Calculated properties

| Crystal | Symmetry | System | Method | Remark | Result | expt. |
|---|---|---|---|---|---|---|
| Li₄Tl₂CSe | R3̄m, #166 | - | LAK | doubtful: it includes the strain energy of another functional's geometry | formation energy 0.08 eV per atom | - |
| Sn₂GeSe₃ | P3̄m1, #164 | - | LDA | - | volume 23.9 Å³ per atom | - |
| Ru₃Ni | P6̄m2, #187 | +1% biaxial strain in the (0001) plane | PBE | - | density of states within about 0.2 eV of the Fermi level 1.027 states/eV per atom; mean Fermi velocity 3.977 10⁵ m/s; energy relative to the unstrained cell 4.626 meV/atom; mean in-plane stress, positive in tension 5.555 GPa | - |
| Cd₃HgTe₂Se₂ | Pm, #6 | - | PBEsol | - | mean distance from the Hg site to its 4 nearest neighbours 2.757 Å | - |
| WMoS₂Se₂ | Cm, #8 | +3.6% shear strain between [010] and [001] | PBE+D3(BJ) | - | calculated band gap 0.74 eV | WMoS2Se2 (alloy, P63/mmc): optical gap = 1.74 eV (nanostructure, UV-Vis absorbance) |
| cubic HfO₂ | Fm3̄m, #225 | at 8 GPa | PBEsol | without LO-TO splitting | highest zone-center phonon frequency 612 cm⁻¹ | HfO2 (P21/c) at ambient pressure: highest zone-centre phonon = 773 cm⁻¹ (Raman scattering) |
| Ba₂Ag₂PBi | P6̄m2, #187 | - | r2SCAN+D3(BJ) | doubtful | density of states within about 0.2 eV of the Fermi level 0.046 states/eV per atom | - |
| YTaO₄ | P4̄m2, #115 | - | r2SCAN | doubtful: it includes the strain energy of another functional's geometry | formation energy -3.35 eV per atom | YTaO4 (M' monoclinic, P2/c): formation enthalpy = -2067 kJ/mol (powder, 298 K, oxide melt solution calorimetry with literature oxide enthalpies) |
| Al₄NAsSb₂ | R3m, #160 | - | PET-OMat-S (machine-learned potential) | - | volume 23.0 Å³ per atom | - |
| InGaPSb | R3m, #160 | - | PBEsol | - | formation energy -0.18 eV per atom | - |
| Td-TaIrTe₄ | - | +1% biaxial strain in the (001) plane | PBE+D3(BJ) | - | volume 25.4 Å³ per atom | - |
| Nb₇Co₆ μ phase | - | +4.5% biaxial strain in the (0001) plane | PBE | - | volume 15.1 Å³ per atom | - |
| PbCd2S2Se | P3m1 | - | LDA | - | hole mass (harmonic mean over directions) 0.591 m_e | - |
| Sr2TiSnO6 | P4/mmm | - | LDA | - | volume 12.3 Å³ per atom | - |
| In2GaAlO6 | Cm | - | MACE-MPA-0 (machine-learned potential) | without LO-TO splitting | highest zone-center phonon frequency 720 cm⁻¹ | - |
| antifluorite Na2S | Fm-3m | +1.6% biaxial strain in the (001) plane | PBE | - | energy relative to the unstrained cell 1.966 meV/atom; mean in-plane stress, positive in tension 0.936 GPa | - |
| TiAg | Pm3̄m, #221 | - | MACE-MPA-0 (machine-learned potential) | - | volume 17.8 Å³ per atom | TiAg (P4/mmm): volume = 17.17 Å³/atom (diffraction) |
| In2SeS | P-6m2 | -2% biaxial strain in the (0001) plane | r2SCAN+rVV10 | - | mean electron effective mass 0.16 electron masses | - |
| Ga4ScAlN6 | Cm | -2.4% uniaxial strain along [001] | PBE | - | calculated smallest direct gap 2.311 eV | - |
| VNCl | Cmmm, #65 | at 6 GPa | PBE | - | longest distance from N to its first shell of neighbours 1.951 Å; change in volume -4.496 % | - |
| YGaO₃ | R32, #155 | - | MACE-MPA-0 (machine-learned potential) | - | lowest optical phonon at the zone centre (negative if imaginary) 120.6 cm⁻¹ | - |
| LiV₃Zn₂O₈ | C2/m, #12 | - | PBE+U | - | volume 10.8 Å³ per atom | - |
| AgLaNCl | R3m, #160 | +3% biaxial strain in the (0001) plane | SevenNet-l3i5 (machine-learned potential) | - | energy relative to the unstrained cell 16.04 meV/atom; mean in-plane stress, positive in tension 4.085 GPa | - |
| SrCu₂Sb₂ | P4/nmm, #129 | - | PBEsol | - | volume 21.8 Å³ per atom | - |
| NdNiO₃ | Pm3̄m, #221 | - | PBE | - | volume 10.9 Å³ per atom | NdNiO3 (Pnma): volume = 11.03 Å³/atom (diffraction) |
| AgCu2Sb | F-43m | at 4 GPa | PBEsol | - | volume 15.6 Å³ per atom | - |
| TaNb2P3 | I4/mmm | - | r2SCAN | - | density of states within about 0.2 eV of the Fermi level 0.736 states/eV per atom | - |
| LaPb2NbO6 | Amm2 | - | PBE | - | lattice constant a 8.045 Å; lattice constant b 6.575 Å; lattice constant c 7.062 Å; density 6.599 g/cm³; mean distance to the nearest neighbour 2.086 Å | - |
| CaCo₂O₄ | Fd3̄m, #227 | - | PBEsol | - | volume 10.5 Å³ per atom | - |
| Al₂AsSb | R3m, #160 | -1.5% biaxial strain in the (0001) plane | r2SCAN | - | energy relative to the unstrained cell 5.395 meV/atom; mean in-plane stress, positive in tension -2.221 GPa | - |
| InAl2N3 | P3m1 | - | PBE0 | - | calculated smallest direct gap 2.920 eV | - |
| TiTa₂CN₂ | P3̄m1, #164 | - | PET-OMat-S (machine-learned potential) | - | formation energy -1.13 eV per atom | - |